[r²SCAN] Y4MoAl3 [I4/mmm]: volume = 23.2 Å³ per atom
[SevenNet-l3i5 (machine-learned potential)] nickel tungstate [P2/c], -3% biaxial strain parallel to (100) (remark: not the ground state): volume = 10.9 Å³ per atom [experimental value: unstrained NiWO4 (P2/c): volume 10.65 Å³/atom (diffraction)]
[GFN1-xTB (tight binding)] rock-salt GaN [Fm-3m]: volume = 11.0 Å³ per atom [experimental value: GaN (P63mc): volume 11.52 Å³/atom (diffraction)]
[SevenNet-l3i5 (machine-learned potential)] GeSn9 [R3m]: volume = 35.0 Å³ per atom